wurtzite beryllium monosulfide in #186
functional: WC
calculated bandgap energy: 3.6 eV
observed: BeS (F-43m): band gap 5.5 eV

Sn4Se3Te in Pm
functional: rev-vdW-DF2
volume: 29 Å³/atom

SrAgAs in #194
functional: PBE+D3(BJ)
volume: 24 Å³/atom
observed: volume 24.55 Å³/atom (diffraction)

PbSiCSn in Pmm2, -2% uniaxial strain along [010]
functional: r²SCAN+rVV10
D(E) averaged from about 0.2 eV below to about 0.2 eV above EF: 0.241 states/eV per atom
mean magnitude of the group velocity on the Fermi surface: 9.654 10⁵ m/s

ordered SnS0.5Se0.5, 2D form
functional: DFT (PBEsol)
conduction-band effective mass: 0.13 m_e

TaTi3C4 in P-43m
functional: r²SCAN+SOC
D(E) averaged from about 0.2 eV below to about 0.2 eV above EF: 0.376 states/eV per atom

T′-phase lanthanum copper oxide, +2.4% uniaxial strain along [110]
functional: DFT (PBEsol)
length of lattice vector a: 4.001 angstrom
c lattice constant: 12.43 angstrom
D_calc: 6.769 g/cm^3
mean nearest-neighbour (NN) spacing: 2.208 angstrom
shortest bond length from La to its first coordination sphere: 2.364 angstrom
longest La bond length in the first coordination shell: 2.364 angstrom
observed: unstrained La2CuO4 (Cmce): density 7.03 g/cm³ (single crystal, annealed in N2); unstrained La2CuO4 (tetragonal, I4/mmm): a = 3.81, c = 13.18 Å

zinc-blende CdSe in F-43m
functional: DFT (PBE)
volume: 30 Å³/atom
observed: CdSe (P63mc): volume 28.05 Å³/atom (diffraction)

Ga3ScAl2N6 in #157
functional: GW (G₀W₀@PBE)
calculated minimum direct energy gap: 3.947 eV

ordered MgIn0.5Al1.5O4 in #8, on the lattice of Cd2InAl3O8
functional: SCAN
calculated bandgap energy: 3.1 eV

ordered Ga0.5Al0.5P0.875As0.125 in #156, +1% uniaxial strain along [0001]
functional: DFT (PBEsol)
length of lattice vector a: 3.859 angstrom
c lattice constant: 25.70 angstrom
D_calc: 3.400 g/cm^3
mean nearest-neighbour (NN) spacing: 2.371 angstrom
shortest bond length from P to its first coordination sphere: 2.367 angstrom
longest P bond length in the first coordination shell: 2.391 angstrom

CuIn in P4/mmm, on the lattice of AgIn
functional: DFT (PBE)
calculated bandgap energy: 0.0 eV

I-aurous bromide, +2% biaxial strain in the (110) plane
functional: GW (G₀W₀@PBE)
calculated bandgap energy: 2.5 eV

ordered Ga0.8Al0.2As0.6Sb0.4 in #8, -0.8% biaxial strain in the (001) plane
functional: DFT (PBE)
longest Al bond length in the first coordination shell: 2.679 angstrom
perpendicular strain ε⊥ along the (001) normal: 0.562 %

Ag2CO3 (disilver carbonate) in #15
functional: r²SCAN+D3(BJ)
conduction-band effective mass: 0.90 m_e

Cr4AlC3 in #194
functional: DFT (PBE)
ΔHf: 0.0 eV/atom